According to HSE06, the (010) surface of SrCa4O5 (space group C2/m) (6.8 Å film) has a theoretical lowest direct bandgap of 3.273 eV.

At the PBEsol+D3 level, the (100) surface plane of CdZnSSe (space group Pmn2₁, orthorhombic) (14.2 Å thick film) shows a theoretical lowest direct bandgap of 1.752 eV. As measured, Cd0.5Zn0.5S0.5Se0.5 (wurtzite, P63mc) has a band gap of 2.43 eV (film, 300 K, optical transmission).

At the HSE06 level, the (010) surface plane of K₂Cd₃SnP₄ (space group Cm, monoclinic) (4.3 Å thick film) shows a theoretical lowest direct bandgap of 1.610 eV.

At the HISS level, the (010) surface plane of Pb₃SeTe₂ (space group C2/c, monoclinic) (20.2 Å thick film) shows a theoretical lowest direct bandgap of 1.040 eV.

At the r2SCAN level, the (010) surface plane of Sr₂LuBiO₆ (space group P2₁/c, monoclinic) (11.9 Å thick film) shows a theoretical lowest direct bandgap of 1.245 eV.

According to HSE12s, Cs₂ThH₂S₄ (space group P-1, triclinic) has a theoretical lowest direct bandgap of 3.644 eV.

According to HSEsol, MgTe (space group R-3m) has a theoretical lowest direct bandgap of 2.891 eV. Experiment gives MgTe (zincblende, F-43m) a band gap of 3.4 eV (direct, low temperature).

According to GW (G0W0 from r²SCAN), an ultrathin sheet of ordered Zr₀.₇₅Ti₀.₂₅S₂ (space group R-3m, rhombohedral) (1L) has a theoretical lowest direct bandgap of 2.205 eV.